First-principles data

[PET-MAD-S 1.6 (machine-learned potential)] ordered Ge₀.₂₅Si₀.₇₅ in P-4m2, #115, at p = 1.5 GPa: V/N = 20.4 Å3/atom
[SCAN+rVV10] Au2AsPO8 in C2 (remark: doubtful: it relaxed to a cell whose proportions differ from the given one's by over 8%): V/N = 14.0 Å3/atom
[HISS] ordered Ca₂Ta₀.₅Nb₀.₅N₃ in C2, #5: V/N = 15.2 Å3/atom
[PET-OMAD-S (machine-learned potential)] TiPdPb in F-43m, #216: V/N = 20.2 Å3/atom
[MACE-MPA-0 (machine-learned potential)] Si in Ia-3: V/N = 18.4 Å3/atom; vs measured: volume 18.26 Å³/atom (diffraction)
[DFT (LDA)] MnFeTe₂ in P-4m2, #115: V/N = 20.3 Å3/atom
[DFT-PBEsol] BaCu3Si in R3m: V/N = 18.9 Å3/atom
[HISS] Ni₃Pd₃In₂Sn₄ in Imm2, #44: V/N = 18.5 Å3/atom
[MACE-MPA-0 (machine-learned potential)] MgYLu₂O in P4/mmm, #123: V/N = 21.9 Å3/atom
[DFT-HSE06] ZnGeAs2 in R3m: V/N = 23.0 Å3/atom; vs measured: ZnGeAs2 (I-42d): volume 22.40 Å³/atom (diffraction)
[GFN1-xTB (tight binding)] ordered Si₀.₅Sn₀.₅ in R-3m, #166: V/N = 27.4 Å3/atom
[DFT-PBEsol] Cd₂Zn₅O₇ in R3m, #160: V/N = 12.9 Å3/atom
[DFT-PBEsol] NbP2 in C2/m, +0.5% biaxial strain in the (001) plane: V/N = 15.7 Å3/atom
[DFT-HSE06] TlCu₃O₂ in P-3m1, #164: V/N = 17.9 Å3/atom
[DFT-PBEsol] NaAlPH in P6₃mc, #186: V/N = 17.2 Å3/atom
[GFN1-xTB (tight binding)] SnSi₁₁ in P-4m2, #115: V/N = 22.7 Å3/atom
[rev-vdW-DF2] PbF4 in I4/mmm, +1.5% biaxial strain in the (001) plane: V/N = 15.4 Å3/atom; vs measured: unstrained PbF4 (I4/mmm): volume 14.48 Å³/atom (diffraction)
[DFT-PBEsol] WVGe2Si2 in Amm2: V/N = 13.8 Å3/atom
[r2SCAN+SOC] Sr₂IrRhN₂ in Pmmm, #47: V/N = 18.5 Å3/atom
[SevenNet-0+D3(BJ) (machine-learned potential)] AuNO₂F₆ in P2/m, #10: V/N = 14.6 Å3/atom
[r2SCAN+D3(BJ)] SnBr₄ in P-43m, #215: V/N = 36.4 Å3/atom; vs measured: SnBr4 (P21/c): volume 38.96 Å³/atom (diffraction)
[DFT-HSE06] CsKCd₂SPo₂ in Cm, #8, +2.4% (001) biaxial strain: V/N = 39.0 Å3/atom
[HISS] InGaAlBAs₂N₂ in P1, #1: V/N = 15.6 Å3/atom
[DFT-HSE06] SrCaBi₃ in C2/c, #15: V/N = 34.0 Å3/atom
[PET-MAD-S 1.6 (machine-learned potential)] LiZn₂InO₄ in I-42m, #121: V/N = 12.3 Å3/atom
[DFT-r2SCAN] ordered Ge₀.₅Si₀.₅O₂ in I4₁md, #109: V/N = 8.5 Å3/atom
[MACE-MPA-0 (machine-learned potential)] AlB2-type CrB₂, +1.5% (11-20) biaxial strain: V/N = 7.7 Å3/atom; vs measured: unstrained CrB2 (P6/mmm): volume 7.82 Å³/atom (diffraction)
[optB86b-vdW] CaLuGaSi in Amm2, #38: V/N = 22.4 Å3/atom
[DFT-PBEsol] SrLa2HfO6 in R-3: V/N = 15.6 Å3/atom
[DFT (LDA)] SnSTe in P6₃mc, #186, +2% [1-100] uniaxial strain (remark: doubtful: it relaxed to a cell whose proportions differ from the given one's by over 8%): V/N = 25.1 Å3/atom
[PET-OMat-S (machine-learned potential)] SrAgIrGe2 in I-4m2: V/N = 20.7 Å3/atom
[DFT-HSE06] LaRuRh in Imma, #74: V/N = 18.7 Å3/atom